Calculations on the (0 0 1) surface of barium orthotitanate (Ba2TiO4) [I4/mmm] (20.2 Å film) with DFT (PBEsol) yield a theoretical bandgap energy of 1.8 eV.
With rSCAN, we obtain for the (11-20) ordered Cd0.5Hg0.5Te surface [R3m] (4.7 Å film) a theoretical bandgap energy of 1.8 eV.
Experimentally, Ba0.5Sr0.5TiO3 (alloy, Pm-3m) has an optical gap of 3.05 eV (film, spin-coated at 5500 rpm on Si, annealed at 850 C, Tauc plot from reflectance). Calculations on BaSrTi2O6 [Fm-3m] with PBE0 yield a theoretical bandgap energy of 4.0 eV.
Calculations on the (0 1 0) ordered Zr0.5Hf0.5O2 surface [Pmmn] (7.1 Å film) with HSE06@PBE yield a theoretical bandgap energy of 5.5 eV.
Calculations on a sheet of NbSeTe [P-3m1] (2 layers) with PBE+D3(BJ) yield a theoretical bandgap energy of 0.0 eV.
With HSE03, we obtain for AlInGa6N8 [P1] a theoretical bandgap energy of 2.7 eV.
In the lab, bulk Nb (Im-3m) shows a band gap of 0 eV (a metal, no gap). With SCAN, we obtain for the (1 1 0) bcc niobium surface (6.9 Å film) a theoretical bandgap energy of 0.0 eV.
With HSE06@PBE, we obtain for CdI2-type magnesium iodide a theoretical bandgap energy of 4.5 eV.
Calculations on a (10-10) film of palladium ditelluride (PdTe2) (about 10 Å thick, with Se for the outermost Te) with vdW-DF-cx yield a theoretical bandgap energy of 0.0 eV.
In experiments on Ag2CO3 (P21/m), the optical gap is 2.36 eV (from a Tauc plot for an indirect gap, at an unstated temperature, by diffuse reflectance, on a powder). With DFT (r2SCAN), we obtain for the (0 0 1) monoclinic silver carbonate surface (9.8 Å film) a theoretical bandgap energy of 1.4 eV.
When bulk Sr (phase not stated) is measured, the band gap is 0 eV (metallic, no gap). Calculations on the (0 0 1) body-centered cubic strontium surface (7.0 Å film) with r2SCAN+rVV10 yield a theoretical bandgap energy of 0.0 eV.
With HSE06@PBE, we obtain for cesium hexafluorobismuthate (CsBiF6) [R-3] a theoretical bandgap energy of 5.1 eV.